First-principles data

cubic double perovskite barium yttrium tantalate
functional: r²SCAN0
lattice constant a: 8.419 Å
lab value: a = 8.423 Å (powder, X-ray diffraction)